{"formula": "RbCaCO3F", "sg": "P-6m2", "xc": "GAM", "mean electronic dielectric constant ε_∞": 2.430, "isotropically averaged refractive index n(λ → ∞)": 1.559, "optical birefringence (extraordinary minus ordinary)": -0.122}
{"formula": "Ag2GeTe3", "sg": "Imm2", "case": "(010) face, 13.1-Å-thick slab", "xc": "r2SCAN+SOC", "average DOS within approximately ±0.2 eV of the Fermi level [states/eV per atom]": 0.222}
{"formula": "YbCr2Si2", "sg": "I4/mmm", "case": "(100) face, 7.4-Å-thick slab", "xc": "PBEsol", "remark": "doubtful", "net magnetic moment μ [μB per atom]": 0.27}
{"formula": "MnRh2Sb", "sg": "I4/mmm", "xc": "MACE-MPA-0 (machine-learned potential)", "remark": "without LO-TO splitting", "highest-frequency Γ mode without LO–TO splitting [cm^-1]": 202}
{"formula": "Fe5Co3PtNi", "sg": "P4mm", "case": "(110) face, 5.8-Å-thick slab", "xc": "r2SCAN", "net magnetic moment μ [μB per atom]": 2.17}
{"formula": "Pd8AuSn2", "sg": "C2/m", "xc": "PBEsol", "lowest optical-branch frequency at the BZ center (negative for an imaginary mode) [cm^-1]": 72.43}
{"formula": "LaI3", "sg": "Cmcm", "case": "two-dimensional crystal, 2 monolayers", "xc": "LDA", "ionization potential (IP) [eV]": 6.24}
{"formula": "Si5CGe4", "sg": "Cm", "case": "(010) face, 5.6-Å-thick slab", "xc": "N12-SX", "computed E_gap [eV]": 0.00}
{"formula": "Ta3NbPt5", "sg": "Imm2", "xc": "PET-OMat-S (machine-learned potential)", "mean atomic volume [Å³ per atom]": 16.6}
{"formula": "LiC2HO2", "sg": "P-1", "case": "(010) surface, 14.1 Å film", "xc": "optB88-vdW", "conduction band minimum below the vacuum level [eV]": 3.68}
{"formula": "MnPd2Pt2Zn3", "sg": "Pmmm", "xc": "r2SCAN", "VRH Poisson's ratio": 0.329, "longitudinal acoustic velocity (polycrystalline average) [km/s]": 4.591, "v_t (polycrystal) [km/s]": 2.317, "θ_D from the mean sound velocity [K]": 318.9}
{"formula": "CaBi2F8", "case": "(100) thin film, thickness t ≈ 8 Å (ordered-cell indices), Br substitution at the outermost F sites", "xc": "BEEF-vdW", "average DOS within approximately ±0.2 eV of the Fermi level [states/eV per atom]": 0.285}
{"formula": "LaBiO2Te", "sg": "I4mm", "case": "(100) surface, 6.1 Å film", "xc": "r2SCAN+D4", "conduction band minimum below the vacuum level [eV]": 4.22}
{"formula": "MgVO3", "sg": "Cmcm", "case": "(110) surface, 4.7 Å film", "xc": "PBEsol", "max. atomic spin moment m_s [Bohr magnetons]": 0.568}
{"formula": "Rh2Pd7", "sg": "P-31m", "case": "neutral Rh vacancy, 27-atom cell, Pd-rich", "xc": "r2SCAN", "formation enthalpy [eV]": 1.56}
{"formula": "Hf3Ti2W3C4", "sg": "P3m1", "case": "neutral vacancy on the W sublattice (site 3 of 3), relative to the pure elements, supercell of 48 atoms", "xc": "optPBE-vdW", "remark": "doubtful: it includes the strain energy of another functional's geometry", "formation enthalpy [eV]": 1.59}
{"formula": "MgCd5Te6", "sg": "P-4m2", "case": "P-for-Te substitution (site 1 of 3), 1 out of 12", "xc": "HSE06", "computed largest gap near E_F [eV]": 1.572, "computed energy gap between occupied and unoccupied states [eV]": 0.000}
{"formula": "PtPd3Se8", "sg": "C2/m", "xc": "LDA", "average DOS within approximately ±0.4 eV of the Fermi level [states/eV per atom]": 0.382}
{"formula": "RbBa2TaO5", "sg": "Immm", "case": "(100) surface, 6.1 Å film", "xc": "PBEsol", "ionization potential (IP) [eV]": 3.47}
{"formula": "Mn3Ir3Co3Pb2Si", "sg": "Imm2", "xc": "MACE-MPA-0 (machine-learned potential)", "remark": "doubtful: it relaxed to a cell whose proportions differ from the given one's by over 8%", "mean atomic volume [Å³ per atom]": 14.7}
{"formula": "Nb5In2", "sg": "C2/m", "xc": "PBEsol", "remark": "without LO-TO splitting", "highest-frequency Γ mode without LO–TO splitting [cm^-1]": 229}
{"formula": "Ca5Pb3", "sg": "P6_3/mcm", "case": "(10-11) face, 7.8-Å-thick slab", "xc": "r2SCAN", "avg. NN distance r_NN [Å]": 3.196, "height difference between the highest and lowest nuclei in the film [Å]": 7.503, "shortest interatomic distance [Å]": 3.038}
{"formula": "IrRh4Cu2", "sg": "Imm2", "xc": "PET-OMAD-S (machine-learned potential)", "mean atomic volume [Å³ per atom]": 13.0}
{"formula": "Hf4Co7Ge6", "sg": "Im-3m", "case": "vanadium-for-Co substitution (6-fold site), 1 out of 14", "xc": "r2SCAN+rVV10", "average DOS within approximately ±0.4 eV of the Fermi level [states/eV per atom]": 0.468}
{"formula": "WMo2Cr", "sg": "P4/mmm", "xc": "PBEsol", "K_0 [GPa]": 286}
{"formula": "SnSi8C", "sg": "R3m", "case": "(11-20) surface, 7.5 Å film", "xc": "PBEsol", "work function Φ [eV]": 4.95}
{"formula": "Ag6InAl", "sg": "R-3", "case": "(11-20) face, 7.6-Å-thick slab", "xc": "HSE06", "work function Φ [eV]": 4.22}
{"formula": "Nb5Ru", "sg": "P4/mmm", "case": "(110) surface, 9.1 Å film", "xc": "HSE06", "average DOS within approximately ±0.2 eV of the Fermi level [states/eV per atom]": 0.876}
{"formula": "HfTi3C2N2", "sg": "P4mm", "case": "(110) face, 8.7-Å-thick slab", "xc": "r2SCAN", "work function Φ [eV]": 3.29}
{"formula": "MgZn3O4", "sg": "C2/m", "experimental value": "Mg0.25Zn0.75O (alloy, wurtzite, P63mc): band gap 3.8 eV (film, 300 K, optical absorption)", "xc": "HSE06", "computed direct band gap [eV]": 3.137}
{"formula": "B2 TiRu", "sg": "Pm-3m", "xc": "PBEsol+DMFT", "largest paramagnetic-state d-shell local moment at long times [Bohr magnetons]": 0.034, "max. instantaneous d moment [Bohr magnetons]": 1.556}
{"formula": "Ca2AgCu3P4", "sg": "P-4m2", "xc": "r2SCAN+SOC", "average DOS within approximately ±0.4 eV of the Fermi level [states/eV per atom]": 0.312}